Computed values

Task: estimate the DFT-r2SCAN result for LiSrGa (space group I4/mmm).
Answer: mean atomic volume 26.3 A^3/atom

Q: What does r²SCAN+rVV10 give for HfTi2Te6 (space group P-31m)?
A: The mean atomic volume is 28.4 A^3/atom.

Task: estimate the r²SCAN+rVV10 result for CsNpS2 (space group P63/mmc).
Answer: mean atomic volume 30.4 A^3/atom

Q: What does DFT-r2SCAN give for Mg3Pd3Ga8 (space group Immm)?
A: The mean atomic volume is 17.5 A^3/atom.

Q: What does r²SCAN+U give for Bi4Co6O19 (space group R3)?
A: The mean atomic volume is 10.8 A^3/atom.

Q: What does r²SCAN+U give for CsTiP2O7 (space group P21/c)?
A: The mean atomic volume is 14.7 A^3/atom.
Experimentally, it has a volume of 14.48 Å³/atom (153 K, diffraction).

Q: What does r²SCAN+rVV10 give for Cs3RbZn2Cl8 (space group P-3m1)?
A: The mean atomic volume is 33.7 A^3/atom.

Task: estimate the r²SCAN+rVV10 result for Cs3Sm2BiTe6 (space group C2/m).
Answer: mean atomic volume 40.3 A^3/atom

Task: estimate the DFT-r2SCAN result for TaCrB4 (space group Immm).
Answer: mean atomic volume 8.7 A^3/atom

Q: What does DFT-r2SCAN give for BaMg4Ag2 (space group R-3m)?
A: The mean atomic volume is 26.1 A^3/atom.

Q: What does r²SCAN+U+rVV10 give for NaAgMnBr6 (space group P312)?
A: The mean atomic volume is 28.1 A^3/atom.

Q: What does DFT-r2SCAN give for Ca6Ag3Ge5 (space group Cm)?
A: The mean atomic volume is 23.7 A^3/atom.